| Compound | Symmetry | System | Theory | Result | experimental value |
|---|---|---|---|---|---|
| TaNb<sub>3</sub>W<sub>2</sub>Mo<sub>6</sub> intermetallic | #71 | under an applied pressure of 9 GPa | r²SCAN | lattice constant a 4.495 Å; lattice constant b 8.901 Å; lattice constant c 9.504 Å; density 12.25 g/cm³; mean distance to the nearest neighbour 2.719 Å; shortest distance from Nb to its first shell of neighbours 2.716 Å | - |
| magnesium cadmium zinc oxide Mg<sub>2</sub>Cd<sub>3</sub>ZnO<sub>6</sub> | #10 | -1% [010] uniaxial strain | r²SCAN | lattice constant a 5.612 Å; lattice constant b 3.155 Å; lattice constant c 8.032 Å; density 6.389 g/cm³; mean distance to the nearest neighbour 2.102 Å; shortest distance from O to its first shell of neighbours 1.916 Å | - |
| C<sub>4</sub>H<sub>7</sub>BrINS<sub>2</sub> | #9 | - | r2SCAN+D3(BJ) | lattice constant a 15.38 Å; lattice constant b 5.826 Å; lattice constant c 12.08 Å; density 2.537 g/cm³; mean distance to the nearest neighbour 1.395 Å; β of the conventional cell 124.7 ° | a = 15.687, b = 5.807, c = 12.675 Å (293 K, X-ray diffraction, on the paper's own axes) |
| niobium gallium carbide MAX phase | #194 | - | r²SCAN | lattice constant a 3.138 Å; lattice constant c 13.55 Å; density 7.690 g/cm³; mean distance to the nearest neighbour 2.345 Å; shortest distance from Ga to its first shell of neighbours 2.823 Å; longest distance from Ga to its first shell of neighbours 3.138 Å | a = 3.13, c = 13.56 Å, density = 7.73 g/cm³ |
| NaHgSe | C2/m | - | GGA-PBEsol | lattice constant a 7.322 Å; lattice constant b 5.363 Å; lattice constant c 8.409 Å; density 6.098 g/cm³; mean distance to the nearest neighbour 2.630 Å; β of the conventional cell 93.65 ° | - |
| TaNb3As2P2 | Cm | +2.25% biaxial strain in the (001) plane | r²SCAN | lattice constant a 12.34 Å; lattice constant b 3.468 Å; lattice constant c 6.688 Å; density 8.129 g/cm³; mean distance to the nearest neighbour 2.571 Å; shortest distance from P to its first shell of neighbours 2.536 Å | - |
| W5Si3 | I4/mcm | - | r²SCAN | lattice constant a 9.623 Å; lattice constant c 4.935 Å; density 14.58 g/cm³; mean distance to the nearest neighbour 2.511 Å; shortest distance from W to its first shell of neighbours 2.467 Å; longest distance from W to its first shell of neighbours 3.213 Å | a = 9.605, c = 4.964 Å (W5Si3 type), density = 14.54 g/cm³ (W5Si3 type) |
| CGeSi3 | C2/m | at 4 GPa | GGA-PBEsol | lattice constant a 11.60 Å; lattice constant b 3.466 Å; lattice constant c 8.870 Å; density 3.581 g/cm³; mean distance to the nearest neighbour 2.028 Å; shortest distance from Ge to its first shell of neighbours 2.055 Å | - |
| Y2Ni2Zn | Immm | - | r²SCAN | lattice constant a 4.215 Å; lattice constant b 5.352 Å; lattice constant c 8.100 Å; density 6.554 g/cm³; mean distance to the nearest neighbour 2.617 Å; shortest distance from Y to its first shell of neighbours 2.806 Å | - |
| C24H12Cl4N4O2S8 | P-1 | at 0.5 GPa | r2SCAN+D3(BJ) | lattice constant a 3.642 Å; lattice constant b 11.91 Å; lattice constant c 15.60 Å; density 1.971 g/cm³; mean distance to the nearest neighbour 1.304 Å; shortest distance from O to its first shell of neighbours 1.254 Å | C24H12Cl4N4O2S8 (P-1): a = 3.757, b = 12.243, c = 15.804 Å (293.1 K, X-ray diffraction, on the paper's own axes) |
| FeCo<sub>8</sub> intermetallic | #139 | +2% [110] uniaxial strain | GGA-PBEsol | lattice constant a 7.433 Å; lattice constant c 3.447 Å; density 9.199 g/cm³; mean distance to the nearest neighbour 2.426 Å; shortest distance from Co to its first shell of neighbours 2.408 Å; longest distance from Co to its first shell of neighbours 2.513 Å | - |
| FeCoNi<sub>2</sub> intermetallic | #139 | - | r²SCAN | lattice constant a 3.481 Å; lattice constant c 7.168 Å; density 8.875 g/cm³; mean distance to the nearest neighbour 2.462 Å; shortest distance from Ni to its first shell of neighbours 2.462 Å; longest distance from Ni to its first shell of neighbours 2.498 Å | - |
| Ti2ZrRuN4 | P-6m2 | - | r²SCAN | lattice constant a 2.983 Å; lattice constant c 10.89 Å; density 6.806 g/cm³; mean distance to the nearest neighbour 2.143 Å; shortest distance from Ru to its first shell of neighbours 2.289 Å; longest distance from Ru to its first shell of neighbours 2.289 Å | - |
| gadolinium silver selenide GdAgSe<sub>2</sub> | #109 | under an applied pressure of 6 GPa | GGA-PBEsol | lattice constant a 5.573 Å; lattice constant c 11.23 Å; density 8.055 g/cm³; mean distance to the nearest neighbour 2.787 Å; shortest distance from Ag to its first shell of neighbours 2.787 Å; longest distance from Ag to its first shell of neighbours 2.808 Å | GdAgSe2 (tetragonal, AgYbS2 type, I41md) at ambient pressure: density = 7.03 g/cm³ (X-ray) |
| CaNb2S6 | C2/m | - | HSE | lattice constant a 11.93 Å; lattice constant b 4.610 Å; lattice constant c 8.830 Å; density 3.171 g/cm³; mean distance to the nearest neighbour 2.356 Å; β of the conventional cell 115.5 ° | - |
| BaEuCu<sub>2</sub>Se<sub>2</sub>F<sub>2</sub> | #99 | (001) in-plane biaxial strain of +1% | GGA-PBEsol | lattice constant a 4.104 Å; lattice constant c 8.728 Å; density 6.915 g/cm³; mean distance to the nearest neighbour 2.500 Å; shortest distance from F to its first shell of neighbours 2.474 Å; longest distance from F to its first shell of neighbours 2.902 Å | - |